DFT results

GW (G0W0@LDA) run on BiTeCl in P63mc, -1% biaxial strain in the (0001) plane finished: calculated smallest direct gap = 1.882 eV [experiment: BiTeCl (P63mc): band gap 0.77 eV (an absorption edge that doping may raise slightly, at 5 K, by infrared transmission, on thin flakes)]